Q: What does PBEsol+D3(BJ) give for Mg4SSeTe2 (Cm) (remark: doubtful: it includes the strain energy of another functional's geometry)?
A: The configurational energy relative to the ordered Pm structure containing 46% unlike pairs is -6.829 meV/atom.

Task: estimate the PBEsol result for Mn2Co2N (P4/mmm).
Answer: N(E) within ~0.2 eV of E_F 1.350 states/eV per atom, spin polarisation in the vicinity of the Fermi level 13.84 % and maximum atom-resolved spin moment 1.728 μB

Task: estimate the PBE+D3 result for BiAsN2F2 (C2/c) (+3% [001]/[010] shear strain) (remark: doubtful: the k-points may have missed a band edge, or a crossing of bands).
Answer: directionally averaged hole effective mass (harmonic mean) 0.696 m_e

Task: estimate the PBE result for NbVN2 (P3m1).
Answer: V/N 12.1 Å³/atom

Q: What does LDA give for DyY (P-6m2) (under uniaxial strain of +0.8% in the [0001] direction)?
A: The net spin moment is 2.32 μ_B/atom.

Task: estimate the PBE result for NbSi3C2Ge2 (Cm).
Answer: density 4.882 g/cc, average distance from each atom to its closest neighbor 2.061 angstrom, lattice parameter a 15.97 angstrom, length of lattice vector b 3.007 angstrom, c 5.173 angstrom and β angle of the conventional unit cell 108.4 degrees

Task: estimate the WC result for HfZrCSe (R3m) (+1.2% biaxial strain parallel to (0001)).
Answer: E_strained − E_unstrained 4.557 meV/atom and average in-plane normal stress (+ tensile, − compressive) 3.727 GPa

Q: What does LDA give for TaWMo2Se8 (P-6m2) (-1.5% biaxial strain parallel to (11-20))?
A: The N(E) within ~0.4 eV of E_F is 0.203 states/eV per atom.

Q: What does PBEsol give for CdMg2ZnTe4 (P-42m) (under uniaxial strain of +1% in the [100] direction)?
A: The E_strained − E_unstrained is 0.231 meV/atom and the tension-positive uniaxial stress is 0.255 GPa.

Q: What does PBE+U give for an atomically thin sheet of niobium(IV) oxide?
A: The calculated energy gap is 0.00 eV.

Q: What does PBE give for Ga-jadeite (NaGaSi2O6)?
A: The shortest Na nearest-neighbour distance is 2.405 angstrom and the distance from Na to its farthest first-shell neighbor is 2.454 angstrom.

Task: estimate the HSE06@PBE result for Al2Ga6Te3Se3S2 (Pm) (at 1.5 GPa).
Answer: calculated E_g (direct) 1.475 eV

Task: estimate the PBE result for PdNi3Ge2Si2 (Pm) (-2% biaxial strain parallel to (001)).
Answer: N(E) within ~0.2 eV of E_F 0.336 states/eV per atom, E_strained − E_unstrained 6.636 meV/atom and average in-plane normal stress (+ tensile, − compressive) -4.141 GPa

Measurements on unstrained ScAlO3 (Pnma) find a volume of 9.30 Å³/atom (283 K, diffraction).
Task: estimate the rigid-ion Morse (force field) result for scandium orthoaluminate (C2/m) (under uniaxial strain of -2.25% in the [100] direction).
Answer: V/N 10.8 Å³/atom

Task: estimate the PBEsol result for Ag2Li2Ta3NbO12 (R3) (-1.6% biaxial strain parallel to (0001)).
Answer: out-of-plane strain normal to (0001) 1.328 %

Task: estimate the PW91 result for In2CeAs2 (P-3m1) (remark: doubtful).
Answer: N(E) within ~0.2 eV of E_F 2.084 states/eV per atom

Task: estimate the PET-OMat-S (machine-learned potential) result for Nb2RuC (P6_3/mmc).
Answer: ΔH_f -0.32 eV atom⁻¹

Task: estimate the HSE06@PBE result for SnHf2SiO8 (Pm).
Answer: calculated E_g (direct) 4.694 eV

Experiment gives Ba3ZrRu2O9 (P63/mmc) a volume of 13.76 Å³/atom (diffraction).
Q: What does PET-OMAD-S (machine-learned potential) give for Ba3ZrRu2O9 (P63/mmc)?
A: The V/N is 13.6 Å³/atom.

Q: What does PBE+U give for RuMnO4 (C2/m)?
A: The lattice parameter a is 10.42 angstrom, the length of lattice vector b is 9.582 angstrom, the c is 7.134 angstrom and the β angle of the conventional unit cell is 104.5 degrees.

Task: estimate the PBEsol result for AlBN2 (P3m1) (at 4 GPa).
Answer: ε_s 10.1

In the lab, SiO2 (P42/mnm) shows a volume of 7.75 Å³/atom (diffraction).
Task: estimate the AM05 result for stishovite (silicon(IV) oxide).
Answer: V/N 7.9 Å³/atom

Q: What does PBEsol give for GeSnO3 (Pm-3m)?
A: The K_0 is 169 GPa.

Q: What does GLLB-SC give for Cd2ZnSeTe2 (Imm2)?
A: The average electron effective mass is 0.09 m_e.